DFT results

When tetragonal SrAgSF in P4/nmm (-2.4% uniaxial strain parallel to [001]) is calculated with DFT-PBEsol, the lattice constant a is 4.070 Å, the lattice constant c is 8.700 Å, the density is 5.681 g/cm³, the mean distance to the nearest neighbour is 2.547 Å, the shortest distance from F to its first shell of neighbours is 2.460 Å and the longest distance from F to its first shell of neighbours is 2.460 Å. In experiments on unstrained SrAgSF (P4/nmm), a = 4.059 Å.
We ran DFT (LDA) on Mg3ZnO4 in P4/mmm and found that its lattice constant a is 2.957 Å, its lattice constant c is 8.350 Å, its density is 4.601 g/cm³ and its mean distance to the nearest neighbour is 2.079 Å.
We ran DFT-PBE on hexagonal ordered Hf<sub>0.5</sub>Zr<sub>0.5</sub>N in P-6m2 ((0001) plane strained biaxially by +3%) and found that its lattice constant a is 3.268 Å, its lattice constant c is 16.23 Å, its density is 9.880 g/cm³, its mean distance to the nearest neighbour is 2.315 Å, its shortest distance from Zr to its first shell of neighbours is 2.322 Å and its longest distance from Zr to its first shell of neighbours is 2.338 Å.
We ran DFT-PBE on tetragonal Pb<sub>2</sub>ZrHfO<sub>6</sub> in P4mm ((001) plane strained biaxially by -0.5%) and found that its lattice constant a is 4.134 Å, its lattice constant c is 8.584 Å, its density is 8.829 g/cm³, its mean distance to the nearest neighbour is 2.148 Å, its shortest distance from O to its first shell of neighbours is 1.976 Å and its longest distance from O to its first shell of neighbours is 2.279 Å.
We ran PBE+U on RbNa2NiO3 in Pmmn and found that its lattice constant a is 6.051 Å, its lattice constant b is 6.433 Å and its lattice constant c is 6.159 Å.
When monoclinic Bi<sub>2</sub>TaSbO<sub>8</sub> in Cm ((010) plane strained biaxially by -0.75%) is calculated with DFT-PBEsol, the lattice constant a is 14.86 Å, the lattice constant b is 3.943 Å, the lattice constant c is 5.495 Å, the density is 8.757 g/cm³, the mean distance to the nearest neighbour is 2.011 Å and the shortest distance from O to its first shell of neighbours is 1.891 Å.
We ran DFT-PBEsol on 2H-CuAlO2 in P63/mmc and found that its lattice constant a is 2.850 Å, its lattice constant c is 11.29 Å, its density is 5.127 g/cm³, its mean distance to the nearest neighbour is 1.868 Å, its shortest distance from Cu to its first shell of neighbours is 1.855 Å and its longest distance from Cu to its first shell of neighbours is 1.855 Å. In the lab, CuAlO2 (P63/mmc) shows a = 2.863, c = 11.314 Å (delafossite, 2H). In the lab, CuAlO2 (rhombohedral, R-3m) shows a density of 5.104 g/cm³ (X-ray).
We ran DFT-PBEsol on 2H-LiNbS<sub>2</sub> and found that its lattice constant a is 3.330 Å, its lattice constant c is 12.85 Å, its density is 4.413 g/cm³, its mean distance to the nearest neighbour is 2.491 Å, its shortest distance from S to its first shell of neighbours is 2.477 Å and its longest distance from S to its first shell of neighbours is 2.534 Å. Experiment gives it a = 3.331, c = 12.9 Å (diffraction).
We ran DFT-PBEsol on rhombohedral Ti<sub>3</sub>Nb<sub>2</sub>CN<sub>4</sub> in R3m (-1% uniaxial strain parallel to [0001]) and found that its lattice constant a is 3.027 Å, its lattice constant c is 37.32 Å, its density is 6.686 g/cm³, its mean distance to the nearest neighbour is 2.134 Å, its shortest distance from N to its first shell of neighbours is 2.096 Å and its longest distance from N to its first shell of neighbours is 2.188 Å.
We ran DFT-PBE on YCrO3 in Pnma (remark: not the ground state) and found that its lattice constant a is 5.578 Å, its lattice constant b is 7.589 Å, its lattice constant c is 5.266 Å, its density is 5.628 g/cm³ and its mean distance to the nearest neighbour is 2.047 Å. Experimentally, it has a = 5.521, b = 7.532, c = 5.24 Å (powder XRD structure refinement, on the paper's own axes) and a density of 5.746 g/cm³ (perovskite, from unit-cell volume).
When rhombohedral PbBi<sub>2</sub>TiO<sub>6</sub> in R3 ((0001) plane strained biaxially by +2%) is calculated with DFT-PBEsol, the lattice constant a is 5.994 Å, the lattice constant c is 14.46 Å, the density is 8.517 g/cm³, the mean distance to the nearest neighbour is 2.103 Å, the shortest distance from O to its first shell of neighbours is 1.904 Å and the longest distance from O to its first shell of neighbours is 2.646 Å.
When rhombohedral IrCo<sub>3</sub>GeSi<sub>3</sub> in R3 (at p = 4.5 GPa) is calculated with DFT-PBEsol, the lattice constant a is 6.338 Å, the lattice constant c is 7.873 Å, the density is 9.567 g/cm³, the mean distance to the nearest neighbour is 2.336 Å, the shortest distance from Si to its first shell of neighbours is 2.325 Å and the longest distance from Si to its first shell of neighbours is 2.913 Å.
We ran PBE+D3(BJ) on hexagonal MoSSe in P-6m2 (+1% uniaxial strain parallel to [0001]) and found that its lattice constant a is 3.208 Å, its lattice constant c is 12.51 Å, its density is 6.165 g/cm³, its mean distance to the nearest neighbour is 2.464 Å, its shortest distance from S to its first shell of neighbours is 2.414 Å and its longest distance from S to its first shell of neighbours is 2.414 Å.
We ran DFT-PBEsol on CdTe and found that its lattice constant a is 6.470 Å, its density is 5.886 g/cm³ and its mean distance to the nearest neighbour is 2.802 Å. When it is measured, a = 6.481 Å (zincblende, 300 K) and the density is 5.85 g/cm³ (polycrystal, hot-pressed).
When trigonal GeBi<sub>4</sub>Te<sub>7</sub> in P-3m1 (+3.6% uniaxial strain parallel to [11-20]) is calculated with rev-vdW-DF2, the lattice constant a is 4.403 Å, the lattice constant c is 23.62 Å, the density is 7.388 g/cm³, the mean distance to the nearest neighbour is 3.081 Å, the shortest distance from Te to its first shell of neighbours is 3.020 Å and the longest distance from Te to its first shell of neighbours is 3.295 Å. As measured, unstrained GeBi4Te7 (P-3m1) has a = 4.348, c = 23.92 Å. As measured, unstrained GeBi4Te7 (trigonal, P-3m1) has a density of 7.638 g/cm³ (from X-ray cell).
When TbCo2Sn2 in P4/nmm is calculated with DFT-PBE, the lattice constant a is 4.332 Å and the lattice constant c is 10.28 Å.